DFT results

Nb3SbO8F4 in Pmm2 by HSEsol → theoretical smallest direct gap 3.467 eV
GeH<sub>3</sub>Cl (monochlorogermane) in Cmc2<sub>1</sub>, No. 36, at a pressure of 4 GPa by HSE06+D3 → theoretical smallest direct gap 6.040 eV
NaPtO<sub>6</sub>I in P312, No. 149 by WC → theoretical smallest direct gap 2.128 eV
C<sub>8</sub>H<sub>10</sub>N<sub>2</sub>O<sub>6</sub> in P1, No. 1, +1.2% strain applied along the [100] axis by M11 → theoretical smallest direct gap 9.924 eV
Ba2PbZr3O9 in C2, +1.2% biaxial strain in the (100) plane by HSE06 → theoretical smallest direct gap 5.109 eV
CuNiSbS3 in P212121, -1% biaxial strain in the (001) plane by PBEsol → theoretical smallest direct gap 0.245 eV
BaAl2Ga2O7 in P63/m, at 6 GPa by RS-DDH → theoretical smallest direct gap 7.341 eV
In2Ti2O7 in C2/m, -1% biaxial strain in the (001) plane by HSE06 → theoretical smallest direct gap 4.947 eV, energy relative to the unstrained cell 2.225 meV/atom, mean in-plane stress, positive in tension -2.278 GPa
AgSc<sub>2</sub>AsSe<sub>2</sub> in I-4m2, No. 119 by r2SCANh → theoretical smallest direct gap 2.447 eV
BaAg<sub>2</sub>SiO<sub>3</sub>Se in Cmm2, No. 35, -1% biaxial strain parallel to (100) by revPBE0 → theoretical smallest direct gap 2.535 eV
IBrCl<sub>2</sub> in P-1, No. 2 by vdW-DF-C09 → theoretical smallest direct gap 0.924 eV
SrCd<sub>2</sub>As<sub>2</sub> in P-3m1, No. 164, +1.6% strain applied along the [0001] axis by HSE06@PBE → theoretical smallest direct gap 0.739 eV
CdZn5SSe5 in P3m1 by HSE06 → theoretical smallest direct gap 2.310 eV
caesium silver antimony chloride double perovskite in Fm-3m, No. 225 by M05-2X → theoretical smallest direct gap 5.760 eV
Pd3V2S8 in P-3m1 by TASK → theoretical smallest direct gap 1.628 eV
Cd<sub>3</sub>Hg<sub>2</sub>S<sub>5</sub> in Imm2, No. 44 by evGW@r2SCAN → theoretical smallest direct gap 1.164 eV
Al<sub>2</sub>Ga<sub>2</sub>Sb<sub>3</sub>As in P3m1, No. 156 by PBEsol+D3(BJ) (remark: doubtful: the gap is so narrow that the bands may be crossed or inverted) → theoretical smallest direct gap 0.030 eV
Sn<sub>2</sub>HfF<sub>8</sub> in C2/m, No. 12, -0.75% biaxial strain parallel to (001) by GW (G0W0@HSE06) → theoretical smallest direct gap 6.933 eV
LaY<sub>4</sub>AlO<sub>9</sub> in Cm, No. 8 by WC → theoretical smallest direct gap 3.579 eV
C<sub>2</sub>HgN<sub>2</sub>S<sub>2</sub> in Cmce, No. 64 by r2SCAN+D3(BJ) → theoretical smallest direct gap 2.073 eV
C6H4F4Br2N2 in P-1 by RS-DDH → theoretical smallest direct gap 6.844 eV
C<sub>10</sub>H<sub>6</sub>Tl<sub>2</sub>F<sub>4</sub>N<sub>4</sub> in C2/m, No. 12, at a pressure of 2 GPa by r2SCAN+D3(BJ) → theoretical smallest direct gap 1.967 eV
NiCl2 in P21/c by MN15 → theoretical smallest direct gap 5.054 eV [experiment: NiCl2 (R-3m): band gap 4.7 eV (single crystal, 100 K, photoconductivity)]
chalcopyrite zinc tin diarsenide, -0.75% biaxial strain parallel to (001) by HSEsol → theoretical smallest direct gap 0.606 eV [experiment: unstrained ZnSnAs2 (I-42d): band gap 0.73 eV]